Calculated properties

[r2SCAN+SOC] Nb2W2Al11Zn (space group Cm), near configuration (remark: doubtful: it includes the strain energy of another functional's geometry): pair interaction energy (negative = attractive) = 0.195 eV
[revTPSS] LiCoO2 (space group P63mc), (11-20) surface, 4.3 Å film: work function φ = 4.56 eV; vs lab value: LiCoO2 (R-3m): work function = 4.36 eV (p-type)
[r2SCAN+D3(BJ)] 4H-GaSe: theoretical band gap = 1.43 eV; vs lab value: GaSe (P63mc): band gap = 2.3 eV (film, 3 layers, 77 K, scanning tunnelling spectroscopy)
[PET-OMat-S (machine-learned potential)] Zr2RuFeSe2 (space group R3m): E_f = -0.57 eV/atom
[GGA-PBEsol] Li3LaBi2, (10-10) film, thickness ≈ 12 Å, Cu substituted for the outermost Li: valence band maximum below the vacuum level = 4.42 eV
[r²SCAN] PtNiZn2(110) (space group Pmmm), 6.4 Å slab (remark: doubtful: it includes the strain energy of another functional's geometry): surface energy γ = 1.53 J/m2
[GGA-PBEsol] ordered Pt5TlAs0.5P0.5 (space group Pmmm): theoretical band gap = 0.00 eV
[GGA-PBE] AlCu(10-10) (space group R-3m), 5.6 Å slab: surface energy γ = 1.05 J/m2
[GGA-PBE] Hg5Se2Te3 (space group C2) (remark: doubtful): E_f = -0.16 eV/atom
[r²SCAN] c-BN(110), 3.8 Å slab: valence band maximum below the vacuum level = 6.48 eV
[optB88-vdW] MgZrRuIn (space group P4mm): near-Fermi-level density of states (DOS, window half-width ≈ 0.2 eV) = 0.523 states/eV per atom, mean Fermi speed = 4.141 10⁵ m/s
[GGA-PBEsol] GaBSb2 (space group R3m): near-Fermi-level density of states (DOS, window half-width ≈ 0.4 eV) = 0.087 states/eV per atom